Computed values

| Compound | Symmetry | Functional | Result | measured |
|---|---|---|---|---|
| SrCa3Sb2O | Imm2 | DFT (r2SCAN) | net magnetization 0.00 Bohr magnetons per atom | - |
| Lu4Se3S | Pm-3m | DFT (r2SCAN) | formation energy per atom -1.81 eV per atom | - |
| Ga4Sb2O9 | P-3c1 | DFT (r2SCAN) | V/N 13.7 Å3/atom | - |
| Ra2AgBi | Fm-3m | DFT (r2SCAN) | V/N 40.4 Å3/atom | - |
| ScCr3Se4S2 | P-1 | hybrid DFT (HSE06) | formation energy per atom -1.17 eV per atom | - |
| W3Mn3C | P4/mmm | DFT (r2SCAN) | net magnetization 0.79 Bohr magnetons per atom | - |
| cubic ZnS | - | PBEsol, at 300 K with vibrations | atomic volume at 300 K with phonon contributions (PBEsol) 19.38 Å3/atom | volume 20.51 Å³/atom (diffraction) |
| UW4C4 | P4/m | time-dependent r2SCAN | position of the main maximum of −Im(1/ε) in TD-DFT 27.9 eV | - |
| ThCoP | I41md | DFT (r2SCAN) | mass density 9.89 g/cm3; formation energy with respect to competing phases 49 meV atom⁻¹; atomisation energy per atom 5.80 eV per atom; DOS at the Fermi level 0.59 per eV per atom | - |
| HgInAlTe4 | I-4 | DFT (r2SCAN) | mass density 5.88 g/cm3; formation energy with respect to competing phases -2 meV atom⁻¹; atomisation energy per atom 2.67 eV per atom | - |
| Na2CoAlO4 | P2/m | hybrid DFT (HSE06) | calculated bandgap energy 4.28 eV | - |
| HfPtZn | Cmcm | linear response in PBEsol | λep 0.57 | - |
| GeBr2 | P-3 | r2SCAN+rVV10 | formation energy with respect to competing phases 8 meV atom⁻¹ | - |
| SrO | P6_3/mmc | the Bethe-Salpeter equation (on r2SCAN's bands) | Bethe-Salpeter binding energy Eb of the first singlet exciton 0.462 eV; energy of the first bright exciton relative to the lowest singlet exciton 0.000 meV; total oscillator strength per unit volume of the lowest-energy bright exciton 0.45 per nm³; oscillator strength of the first bright exciton along its strongest polarization direction 1.4 per nm³; singlet–triplet energy gap ΔEST 29.8 meV | - |
| KInCl2 | Cmcm | r2SCAN+rVV10 | net magnetization 0.00 Bohr magnetons per atom | - |
| BaBiS2F | P2_1/m | r2SCAN, of the electrons alone, at long wavelengths | birefringence 0.818; refractive index (RI) 2.654 | - |